With LDA, we obtain for β-Sn [No. 141] (-0.5% uniaxial strain along [001]) a cell volume per atom of 26.0 A^3/atom. Experiment gives unstrained Sn (I41/amd) a volume of 27.06 Å³/atom (298 K, diffraction).
Calculations on F [No. 64] with rVV10 (remark: doubtful: two programs disagree under rVV10) yield a cell volume per atom of 13.1 A^3/atom.
With r2SCAN, we obtain for Pb<sub>4</sub>S<sub>3</sub>Se<sub>2</sub>Sn [No. 44] (-2% biaxial strain in the (100) plane) a cell volume per atom of 26.7 A^3/atom.
Calculations on BCuTi [No. 63] (-0.75% biaxial strain in the (001) plane) with PBEsol (remark: without LO-TO splitting) yield an ω<sub>max</sub>(Γ) of 864 cm^-1.
With PBEsol, we obtain for AsCuSSi [No. 160] (remark: doubtful) a Tr(κ<sub>L</sub>)/3 at 300 K of 17.37 W m⁻¹ K⁻¹, a lattice contribution to the c-axis thermal conductivity at 300 K of 13.68 W m⁻¹ K⁻¹ and a lattice thermal conductivity (κ<sub>xx</sub> + κ<sub>yy</sub> + κ<sub>zz</sub>)/3 at 300 K with one isotope per element of 17.57 W m⁻¹ K⁻¹.
With r2SCAN, we obtain for FePt<sub>4</sub>Rh [No. 38] (remark: doubtful) a cell volume per atom of 14.7 A^3/atom.
Calculations on YGe3 [Cmcm] (+0.8% biaxial strain in the (010) plane) with PBEsol yield a maximum distance from Y to its first-shell neighbors of 3.213 Å and a (010) out-of-plane strain of -0.526 %.
Calculations on AuC<sub>2</sub>Hf<sub>4</sub>S [No. 187] with HSE06 yield a cell volume per atom of 15.7 A^3/atom.
With HSE06, we obtain for In<sub>2</sub>Mg<sub>2</sub>Sr [No. 139] a cell volume per atom of 28.8 A^3/atom.
Calculations on Ir<sub>4</sub>La<sub>2</sub>NbTa<sub>3</sub> [No. 21] with PBEsol yield a longitudinal wave velocity of the polycrystalline aggregate of 4.253 km/s, a S-wave velocity of the polycrystalline material of 2.061 km/s and an elastic Debye temperature θ<sub>D</sub> of 250.9 K.
With HISS, we obtain for trigonal rubidium lithium cadmium fluoride RbLiCdF6 [P312] (remark: doubtful: a missing or small moment may come from starting with too little spin, or none) a calculated band-gap energy of 0.00 eV.
Calculations on MnNi<sub>2</sub> [No. 227] with PET-OMat-S (machine-learned potential) (remark: not the ground state; without LO-TO splitting) yield an ω<sub>max</sub>(Γ) of 408 cm^-1.
Calculations on Cr<sub>3</sub>MnTa<sub>2</sub> [No. 166] with PBEsol yield an electronic density of states near the Fermi level (within about 0.2 eV) of 1.371 states/eV per atom, a G<sub>VRH</sub> of 78.05 GPa, an E<sub>Hill</sub> of 213.2 GPa, a C<sub>11</sub> of 373.3 GPa, a C<sub>12</sub> of 219.4 GPa and a C<sub>13</sub> of 199.6 GPa.
With LDA, we obtain for Ga<sub>3</sub>InSe<sub>2</sub>Te<sub>2</sub> [No. 160] (remark: without LO-TO splitting) an ω<sub>max</sub>(Γ) of 291 cm^-1.
Calculations on AlMnSn [No. 131] with r2SCAN (remark: doubtful) yield an enthalpy of formation of 0.00 eV per atom.
Calculations on orthorhombic BaSi<sub>2</sub> [No. 62] (+0.8% biaxial strain in the (010) plane) with PBEsol0 yield a calculated smallest direct gap of 2.116 eV. Experiment gives BaSi2 (Pnma) a smallest direct gap of 1.39 eV (film, 500 nm, 295 K, direct absorption edge from photocurrent spectrum).
With optB88-vdW, we obtain for VW [Fd-3m] (+1.5% biaxial strain in the (111) plane, other dimensions held) an electronic density of states near the Fermi level (within about 0.2 eV) of 0.934 states/eV per atom and a mean magnitude of the group velocity on the Fermi surface of 5.010 10⁵ m/s.
Calculations on CoAl [P213] with SevenNet-l3i5 (machine-learned potential) yield an enthalpy of formation of -0.52 eV per atom. Experimentally, CoAl (B2, Pm-3m) has a formation enthalpy of -108.4 kJ/mol, or -0.5616 eV/atom.
With HSE06, we obtain for Au<sub>2</sub>Ga<sub>2</sub>ScSr [No. 164] (remark: without LO-TO splitting) an ω<sub>max</sub>(Γ) of 222 cm^-1.
Calculations on In<sub>2</sub>Rh [No. 36] with HSE06 (remark: without LO-TO splitting) yield an ω<sub>max</sub>(Γ) of 224 cm^-1.
With r²SCAN+SOC, we obtain for MoAl [P4/nmm] an electronic density of states near the Fermi level (within about 0.2 eV) of 0.449 states/eV per atom and a mean magnitude of the group velocity on the Fermi surface of 4.858 10⁵ m/s.
Calculations on PtSSe [No. 10] with rVV10 (remark: without LO-TO splitting) yield an ω<sub>max</sub>(Γ) of 314 cm^-1.
With r2SCAN, we obtain for PtAgBi2 [P-3m1] a cell volume per atom of 24.6 A^3/atom.
With PET-OMat-S (machine-learned potential), we obtain for As<sub>2</sub>NiPdZn<sub>2</sub> [No. 115] a cell volume per atom of 16.6 A^3/atom.